DFT results

NbRu intermetallic (space group P4/mmm), -1% uniaxial deformation along [110] by GGA-PBEsol -> average volume per atom 15.4 A^3/atom; vs experiment: unstrained NbRu (P4/mmm): volume 15.21 Å³/atom (diffraction)
Ge6SeTe5 (space group Cm), biaxial ε_∥ = -1%, (001) plane by GGA-PBEsol -> average volume per atom 25.1 A^3/atom
cobalt nickel silicide (Co3NiSi4) (space group R3), biaxial ε_∥ = +1.5%, (0001) plane by GGA-PBEsol -> average volume per atom 10.9 A^3/atom
double perovskite Sr2CrMoO6 (space group Fm-3m) by PET-OMat-S (machine-learned potential) -> average volume per atom 12.6 A^3/atom
tantalum vanadium selenide (Ta3VSe10) (space group Cm), biaxial ε_∥ = -1%, (001) plane by GGA-PBE -> average volume per atom 29.8 A^3/atom
iron tantalum selenide (FeTaSe4) (space group P-6m2), alternating spin-up and spin-down (0001) planes by rVV10 -> average volume per atom 21.4 A^3/atom
RuIr (space group P-6m2), -1% biaxial strain in the (10-10) plane by GGA-PBE -> average volume per atom 13.9 A^3/atom
Li2TiMoO6 (space group R3) by GGA-PBE -> average volume per atom 10.4 A^3/atom